Simulation summary

Calculations on HfNb2C2 (C2/m) with DFT-LDA yield a calculated bandgap of 0.00 eV.

With HSE06 hybrid DFT, we obtain for GaAl2PBi2 (Imm2) (on the lattice of GaAl2PSb2) a calculated bandgap of 0.48 eV.

With DFT-LDA, we obtain for Sr2LaTaO6 (R-3) a calculated bandgap of 3.58 eV.

With rev-vdW-DF2, we obtain for ScBiO3 (C2/m) a calculated bandgap of 2.34 eV.

With M08-SO, we obtain for NaAlP2Se3S3 (P1) a calculated bandgap of 5.49 eV.

With DD-PBE0, we obtain for Cd2Zn4SOTe4 (C2) a calculated bandgap of 0.82 eV.

Calculations on InGa2AlSb4 (Amm2) with PBEsol+D3(BJ) (remark: doubtful: the gap is so narrow that the bands may be crossed or inverted) yield a calculated bandgap of 0.02 eV.

Calculations on NiCu (Pmmn) with PBEsol+DMFT yield a calculated bandgap of 0.00 eV.

Calculations on CaO2 (Pna21) (-1% biaxial strain in the (001) plane) with HSE06 hybrid DFT yield a calculated bandgap of 5.84 eV.

With RS-DDH, we obtain for B1 BaTe (-0.75% biaxial strain in the (001) plane) a calculated bandgap of 2.52 eV.

Calculations on InTiGa2 (P4/mmm) with HSE03 yield a calculated bandgap of 0.00 eV.

With sX-LDA, we obtain for BaHBrCl (Pm) (+0.5% biaxial strain in the (001) plane) a calculated bandgap of 5.69 eV.

With r2SCAN meta-GGA, we obtain for In4SeS3 (Cm) a calculated bandgap of 1.09 eV.

With DD-r2SCANH, we obtain for K2MgGeCl6 (R-3) a calculated bandgap of 5.69 eV.

With HSE06 hybrid DFT, we obtain for AgCuHgSiS4 (I-4) a calculated bandgap of 1.55 eV.

With DD-r2SCANH, we obtain for MgZn3O4 (P-43m) (at 2 GPa) a calculated bandgap of 3.91 eV. Experiment gives MgZn3O4 (alloy, P63mc) a band gap of 3.83 eV (film, optical absorption).